Simulation summary

ordered Sn0.4Si0.6 (Imm2, No. 44), at p = 1.5 GPa
functional: r2SCAN
remark: without LO-TO splitting
top optical phonon: 448 cm⁻¹

ruthenium cobalt lead oxide (RuCoPbO6) (P312, No. 149), at p = 8 GPa
functional: r2SCAN
lattice constant a: 4.949 Å
lattice constant c: 4.550 Å
density: 7.971 g/cm³
mean distance to the nearest neighbour: 1.905 Å

yttrium zirconium nitride (Y2ZrN3) (P-3m1, No. 164), at p = 4 GPa
functional: LDA
volume: 12.8 Å³ per atom

magnesium cadmium zinc telluride (Mg2CdZnTe4) (Amm2, No. 38)
functional: r²SCANh+SOC
computed smallest direct gap: 2.176 eV

PdPtSn4 intermetallic (P4/mmm, No. 123)
functional: PBEsol
lowest optical phonon at the zone centre (negative if imaginary): 68.02 cm⁻¹
resistivity from phonons at 300 K (in the basal plane): 12.82 μΩ cm
resistivity from phonons at 300 K (along c): 11.39 μΩ cm
electron-phonon coupling constant λ: 0.361
electrons' mean free path at 300 K: 11.87 nm

BaHfAs2O8 (C2/m)
functional: r²SCAN+D3(BJ)-ATM
volume: 15.7 Å³ per atom

WMoO6 (R3m), at 2 GPa
functional: MACE-MPA-0 (machine-learned potential)
volume: 14.4 Å³ per atom

CsCl-type RhIn, -1.6% (110) biaxial strain
functional: PBEsol
volume: 16.0 Å³ per atom
experimental value: unstrained RhIn (Pm-3m): volume 16.32 Å³/atom (diffraction)

Cd2Hg4STe5 (P3m1, No. 156), uniaxial strain ∥ [1-100]: +1.5%
functional: Stillinger-Weber (force field)
volume: 32.3 Å³ per atom

SrYAl4 intermetallic (F-43m, No. 216), +0.5% (110) biaxial strain
functional: HSE12s+SOC
computed band gap: 0.00 eV

Cu2Ag intermetallic (Fd-3m, No. 227)
functional: PBEsol
remark: doubtful: the average over energy may be far from the value at the Fermi level itself, and can even change the other way
density of states within about 0.2 eV of the Fermi level: 0.325 states/eV per atom

Nb2Ti2CN (Pm)
functional: r2SCAN
mean distance from the Nb site to its 3 nearest neighbours: 2.179 Å

Si7C (Pmm2, No. 25), keeping the Ge7C lattice
functional: SevenNet-0 (machine-learned potential)
remark: doubtful: it relaxed to a cell whose proportions differ from the given one's by over 8%
lowest optical phonon at the zone centre (negative if imaginary): 140.0 cm⁻¹

In5AlAs6 (P-4m2)
functional: r2SCAN
mean electron mass: 0.03 electron masses

kesterite-type Cu2ZnSnSe4, at p = 3 GPa
functional: evGW0@r²SCAN
computed band gap: 0.36 eV
experimental value: Cu2ZnSnSe4 (I-4) at ambient pressure: band gap 1.0 eV

ScPdCuSn intermetallic (F-43m, No. 216)
functional: optB86b-vdW
energy of formation: -0.65 eV per atom

lanthanum lutetium oxide (La5Lu3O12) (Pm, No. 6)
functional: r2SCAN
remark: doubtful: the cell and its end members may not have kept one structure
energy of mixing from La2O3 and Lu2O3 in the Pnma structure: 69.48 meV/atom

AlB3Sb4 (R3m, No. 160)
functional: PBEsol
volume: 20.2 Å³ per atom

scandium zinc indium oxide (ScZn3InO6) (R3m, No. 160)
functional: PBEsol
hole mass (harmonic mean over directions): 1.415 m_e
shear modulus (Hill average): 49.06 GPa
Young's modulus (Hill average): 132.7 GPa
elastic constant C11: 233.1 GPa
elastic constant C12: 144.4 GPa

MgGa2SiO6 (R3, No. 146)
functional: r²SCAN+D3(BJ)
static permittivity: 11.5

ordered Mg0.75Hg0.25Te (P-43m, No. 215), +3% [001] uniaxial strain, lateral dimensions fixed
functional: HSE06
mean distance to the nearest neighbour: 2.831 Å
shortest distance from Te to its first shell of neighbours: 2.825 Å
longest distance from Te to its first shell of neighbours: 2.873 Å

actinium oxide (Ac2O3) (P-3m1, No. 164)
functional: PBEsol
static permittivity: 24.6

Pt8Ni2ZnHg intermetallic (I4/mmm, No. 139)
functional: PBEsol+SOC
computed band gap: 0.00 eV

MnGa2S4 (P-3m1)
functional: TASK
remark: not the ground state
largest spin moment on one atom: 4.506 μB